First-principles data

Within r2SCAN+D3(BJ), Y-site Mg in monoclinic YHOS (P2₁/m, no. 11) (1 in 8) is found to have a computed max. energy gap near EF of 3.032 eV and a computed energy gap between occupied and unoccupied states of 0.000 eV.
When undoped Cu2SiS3 (Cc) is measured, the band gap is 2.56 eV (powder). Si-site Sb in monoclinic Cu₂SiS₃ (16.7% Sb) was studied in LDA, where its computed max. energy gap near EF equals 1.077 eV and its computed energy gap between occupied and unoccupied states equals 0.000 eV.
P-site Si in a sheet of P₂WO₈ (1 in 6) was studied in HISS (remark: doubtful: differences from other cells or methods may come from unequal k-meshes, smearings or other settings), where its computed max. energy gap near EF equals 3.192 eV, its computed energy gap between occupied and unoccupied states equals 3.192 eV and its maximum site-projected spin moment equals 0.725 μ_B.
Measurements on undoped AgAlO2 (R-3m) find an optical gap of 3.6 eV (powder, diffuse reflectance). Ag-site Y in delafossite silver aluminate (R3̄m, no. 166) (14.3% Y) was studied in LDA, where its computed max. energy gap near EF equals 1.318 eV and its computed energy gap between occupied and unoccupied states equals 0.000 eV.